HfZr₂CN₂ in C2/c, monoclinic / LDA (remark: doubtful: it includes the strain energy of another functional's geometry) / formation energy -1.99 eV/atom
Ni₈In₃Bi in P6̄m2, hexagonal / GGA-PBE / lattice constant a 4.353 Å / lattice constant c 10.63 Å / density 9.737 g/cm³ / mean distance to the nearest neighbour 2.543 Å
L10 MnGa, +0.5% (001) biaxial strain / GGA-PBE / volume 13.5 Å³/atom
Cs₂HgCl₄ in P2₁, monoclinic, +1.6% (010) biaxial strain / GGA-PBEsol / electron effective mass 0.65 m_e
TaPtS₄, 2D sheet / r²SCAN / work function 5.23 eV
NbSiC2 in P3m1, P3m1 order with 25% unlike pairs / GGA-PBEsol / density of states within about 0.4 eV of the Fermi level 0.288 states/eV per atom
InGa₃As₃Bi in Amm2, orthorhombic, at a pressure of 1 GPa / GGA-PBEsol / volume 25.7 Å³/atom
ordered In₀.₁₂₅Ga₀.₈₇₅Te in P3m1, trigonal / LDA (remark: doubtful: it includes the strain energy of another functional's geometry) / formation energy -0.29 eV/atom
Cu3Ni3In2Sb2 in Pmm2, -3.6% biaxial strain in the (001) plane, other dimensions held / PET-MAD-S 1.6 (machine-learned potential) / energy relative to the unstrained cell 35.27 meV/atom / mean in-plane stress, positive in tension -10.68 GPa
ordered Sn₀.₅Ge₀.₅ in Imm2, orthorhombic, +1% (001) biaxial strain / vdW-DF-C09 / density of states within about 0.2 eV of the Fermi level 0.062 states/eV per atom
CuS in P4₂/mmc, tetragonal / GGA-PBE / density of states within about 0.2 eV of the Fermi level 0.398 states/eV per atom / mean Fermi velocity 6.140 10⁵ m/s
Hf3Si3N8 in R-3m / rev-vdW-DF2 / hole mass (harmonic mean over directions) 0.667 m_e
HfZrTi₂O₈ in Cmm2, orthorhombic, ε_[100] = +0.5%, uniaxial / GGA-PBEsol (remark: without LO-TO splitting) / highest zone-center phonon 783 cm-1
NaGdO2 in I41/amd, +2% biaxial strain in the (001) plane / GGA-PBE / largest spin moment on one atom 6.796 μB / energy relative to the unstrained cell 6.848 meV/atom / mean in-plane stress, positive in tension 3.680 GPa
TiSi₃C₄ in P3m1, trigonal / r²SCAN / electron effective mass 0.92 m_e
In₂Ga₂P₃Sb in Amm2, orthorhombic / GGA-PBE / volume 25.9 Å³/atom
MnCoTe₂ in P3̄m1, trigonal / GGA-PBE / formation energy -0.03 eV/atom
W₂AlN in P6₃/mmc, hexagonal, -1% (112̄0) biaxial strain / GGA-PBE / strain normal to the (11-20) plane 1.148 %
Ti₃CN₂ in P3̄m1, trigonal / LAK / calculated band gap 0.00 eV
ordered Hg₀.₅Zn₀.₅Te in P3m1, trigonal / SevenNet-0 (machine-learned potential) / lowest optical phonon at the zone centre (negative if imaginary) 29.83 cm⁻¹
Zr₂MoN₃ in P3̄m1, trigonal / WC / formation energy -1.59 eV/atom
alpha-Hg₂MoO₄ in C2/c, monoclinic / rev-vdW-DF2 / hole mass (harmonic mean over directions) 0.553 m_e
hcp La in P63/mmc, -0.8% biaxial strain in the (0001) plane / BLYP / density of states within about 0.2 eV of the Fermi level 2.129 states/eV per atom / mean Fermi velocity 3.222 10⁵ m/s / energy relative to the unstrained cell 0.685 meV/atom / mean in-plane stress, positive in tension -0.477 GPa
Pb2CdSSe2 in Immm / GGA-PBEsol (remark: doubtful: the gap is so narrow that the bands may be inverted) / electron effective mass 0.16 m_e
Hf₄ZrCN₄ in R3m, rhombohedral / PET-OMat-S (machine-learned potential) / bulk modulus 240 GPa
L12 PdNi₃ / GGA-PBE / bulk modulus 185 GPa
ordered InTe₀.₅Se₀.₅ in R3m, rhombohedral / PBE+D3(BJ) / shear modulus (Hill average) 13.35 GPa / Young's modulus (Hill average) 34.04 GPa / elastic constant C11 54.54 GPa / elastic constant C12 16.24 GPa / elastic constant C13 15.03 GPa / elastic constant C33 32.48 GPa
Mg₃CdZn₂O₆ in Cm, monoclinic, +1% (001) biaxial strain / GGA-PBEsol / electron effective mass 0.24 m_e
WMo₃S₃Te₅ in Pm, monoclinic, +0.8% (001) biaxial strain / rev-vdW-DF2 / electron effective mass 0.69 m_e
CoZnO₂ in P1, triclinic / CHGNet 0.3.0 (machine-learned potential) / shear modulus (Hill average) 24.29 GPa / Young's modulus (Hill average) 67.29 GPa / highest zone-centre vibration of the computed cell 441.8 cm⁻¹ / Poisson's ratio (Hill average) 0.385 / longitudinal speed of sound in a polycrystal 4.974 km/s / transverse speed of sound in a polycrystal 2.151 km/s
ideal β-cristobalite GeO2 in Fd-3m, +1% biaxial strain in the (110) plane / HSE06@PBE / calculated band gap 4.18 eV [experiment: unstrained GeO2 (rutile, P42/mnm): band gap 4.68 eV (10 K, optical absorption)]
Al₃PAsSb in Imm2, orthorhombic, at the lattice parameters of Ga₃PAsSb / PET-MAD-S 1.6 (machine-learned potential) / bulk modulus 68 GPa